| Crystal | Space group | System | Theory | Remark | Result | experimental value |
|---|---|---|---|---|---|---|
| L10 PdNi(1 1 0) | P4/mmm, No. 123 | 5.6 Å film | RPBE | - | work function 4.70 eV | - |
| Ga4PAs2Sb | Pm | - | DFT-PBE | - | V/N 25.1 Å3/atom | - |
| SnSi7GeC7 | R3m, No. 160 | - | DFT (LDA) | - | theoretical density 4.130 g/cm^3; mean distance to the closest neighbouring atom 1.937 angstrom; a-axis length 6.489 angstrom; c lattice constant 15.61 angstrom; average nearest-neighbor distance around Ge (CN = 4) 2.181 angstrom; average nearest-neighbor distance around C (CN = 4) 1.954 angstrom | - |
| PdCo6AgIn4 | Pmm2, No. 25 | - | DFT (LDA) | doubtful: it includes the strain energy of another functional's geometry | formation energy from the elements 0.30 eV/atom | - |
| BaTi2As2O | P4/mmm, No. 123 | Ti_As^{0} defect, 24-atom cell | DFT-PBEsol | - | N(E) within ~0.4 eV of EF 0.763 states/eV per atom | - |
| ZnBi2Te4 | R-3m, No. 166 | ultrathin sheet, 1 layer | rev-vdW-DF2 | - | electron effective mass 0.22 m0 | - |
| Ti2SSe3 | P3m1, No. 156 | - | GFN1-xTB (tight binding) | doubtful: it relaxed to a cell whose proportions differ from the given one's by over 8% | N(E) within ~0.4 eV of EF 0.962 states/eV per atom | - |
| iridium oxide (IrO2) | P42/mnm, No. 136 | (0 0 1)-oriented surface, 4.7 Å film | WC | doubtful: it includes the strain energy of another functional's geometry | surface formation energy 2.94 J/m2 | - |
| InGaP2(11-20) | P3m1, No. 156 | 8.0 Å film | PET-MAD-S 1.6 (machine-learned potential) | - | surface formation energy 0.64 J/m2 | - |
| wurtzite aluminum phosphide(11-20) | P63mc, No. 186 | 5.8 Å film | PBE0@PBE | - | ionisation energy 6.62 eV | - |
| ThNi2P2(1 0 0) | P4/nmm, No. 129 | 10.2 Å film | DFT-r2SCAN | - | work function 3.99 eV | - |
| beta-InSe | P63/mmc | sheet, 3 layers | r2SCAN+D3(BJ) | - | electron affinity 4.49 eV | InSe (layered, R3m): electron affinity 4.45 eV (few layers) |